Computed values

Formula & Space group & Method & Remark & Formation energy [eV per atom] & observed \\
\hline
NbS2 & P63mc & LDA & - & -1.3 & NbS2 (phase not stated): formation enthalpy -1.23 eV/atom (298.15 K) \\
TaMnRhAl & F-43m & PET-OMat-S (machine-learned potential) & - & -0.6 & - \\
Na4AsF & R-3m & PET-MAD-S 1.6 (machine-learned potential) & - & -1.2 & - \\
PtP2 & C2/c & TPSS & doubtful: it includes the strain energy of another functional's geometry & -0.5 & - \\
CsCl-type TiCu & - & PBEsol & - & 0.0 & TiCu (P4/nmm): formation enthalpy -22.2 kJ/mol (powder, calorimetry) \\
CuSn5O6 & P4mm & r2SCAN+D3(BJ) & - & -1.3 & - \\
LiSrLaTi3O9 & P3m1 & r2SCAN & doubtful: it includes the strain energy of another functional's geometry & -3.4 & - \\
Dy10FeGa3 & P63/mmc & PBE & - & -0.3 & - \\
A15 Nb3Ga & - & WC & doubtful: it includes the strain energy of another functional's geometry & -0.2 & - \\
RbHg4As3 & P4/mmm & PET-OMat-S (machine-learned potential) & doubtful: it relaxed to a cell whose proportions differ from the given one's by over 8% & 0.0 & - \\
Cd2HgZnTe4 & P3m1 & SevenNet-0 (machine-learned potential) & - & -0.4 & - \\
GeSb & Pm-3m & PBEsol & - & 0.2 & - \\